| Formula | Space group | System | Method | Volume [Å³ per atom] | experimental value |
|---|---|---|---|---|---|
| Ni-Ag-Al compound Ni2AgAl5 | Imm2 | - | PBEsol | 13.9 | - |
| C3H5AuClN | P21/m | at 0.5 GPa | HSE06+D3(BJ) | 11.9 | - |
| InB6N4As3 | Imm2 | -2.4% biaxial strain in the (010) plane | PET-OMAD-S (machine-learned potential) | 9.8 | - |
| Ta-Pt-Ni compound TaPtNi2 | P4/mmm | - | HSE12s | 13.2 | - |
| Er-Zr-Co compound ErZrCo2 | P4/mmm | - | PBEsol | 16.4 | - |
| C20H8N2S4 | P21 | - | rVV10 | 11.8 | volume = 12.16 Å³/atom (298 K, diffraction) |
| C28H12F4N4O2S2 | P-1 | - | r2SCAN+D4 | 11.0 | volume = 11.58 Å³/atom (298 K, diffraction) |
| GaAs (gallium arsenide) | P63/mmc | - | r2SCAN-L | 19.3 | GaAs (F-43m): volume = 22.59 Å³/atom (diffraction) |
| SnPb4S2Se3 | R-3m | +2% biaxial strain in the (0001) plane | CHGNet 0.3.0 (machine-learned potential) | 28.6 | - |
| Ti2Ir3CuSi4 (titanium iridium copper silicide) | P-4m2 | - | HSE06 | 14.6 | - |
| W-Ta compound WTa | Cmme | - | r2SCAN | 16.9 | - |
| Mo-Ni compound MoNi3 | Pmmn | +2.4% biaxial strain in the (001) plane | PBEsol | 11.8 | unstrained MoNi3 (Pmmn): volume = 11.90 Å³/atom (diffraction) |
| Ti2SiAsTe2 | P-4m2 | - | HSE06+D3(BJ) | 18.9 | - |
| pyrite-type TiO2 | Pa-3 | - | r2SCAN | 9.6 | TiO2 (P42/mnm): volume = 10.41 Å³/atom (diffraction) |
| Bi2GeO5 | Cmc21 | - | MACE-MPA-0 (machine-learned potential) | 15.2 | volume = 14.46 Å³/atom (diffraction) |
| NaInHfF6 | P312 | +2% biaxial strain in the (10-10) plane | PBEsol | 18.5 | - |
| Li3PO4 | I-42m | - | PET-OMat-S (machine-learned potential) | 9.9 | Li3PO4 (Pnma): volume = 9.89 Å³/atom (diffraction) |
| InS (indium sulfide) | P-3m1 | - | rev-vdW-DF2 | 26.5 | InS (Pnnm): volume = 23.29 Å³/atom (diffraction) |
| AsSb5 | Cm | - | r2SCAN+D3(BJ) | 31.6 | - |
| Pd-Au-Cu compound Pd5Au2Cu | I4/mmm | +2.25% uniaxial strain along [100] | r2SCAN | 15.3 | - |
| Rh-Ru-Ni compound RhRu4Ni3 | P2/m | - | MACE-MPA-0 (machine-learned potential) | 13.0 | - |
| A15 Cr3Rh | Pm-3n | -1% biaxial strain in the (001) plane | HISS | 11.7 | - |
| Mg2CuAlTe4 (magnesium copper aluminum telluride) | I-42m | - | vdW-DF3-opt2 | 30.5 | - |
| Mg-Zn-Sn compound MgZnSn | P63/mmc | - | HSEsol | 20.2 | - |
| InNi4Ga3 | R-3m | - | r2SCAN | 12.9 | - |
| Ta-Rh-Al compound TaRh2Al5 | I4/mmm | at 6 GPa | r2SCAN | 14.2 | - |
| MnFeGe (manganese iron germanide) | Pmmn | +2.4% biaxial strain in the (001) plane | PBEsol | 13.0 | - |
| Ti3Ru3IrPt2Sn3 | Imm2 | +2.25% uniaxial strain along [100] | PBEsol | 15.6 | - |
| In2CaSiO6 | Cc | - | PBEsol | 13.0 | - |
| HgPbSSe | P3m1 | - | HSE06 | 32.4 | - |
| La-Zn-Ga compound LaZn4Ga2 | Cmmm | at 5 GPa | PET-OMat-S (machine-learned potential) | 17.4 | - |
| Ti-Ru-Fe compound Ti4RuFe3 | I4/mmm | -2.25% biaxial strain in the (001) plane | SevenNet-l3i5 (machine-learned potential) | 13.0 | - |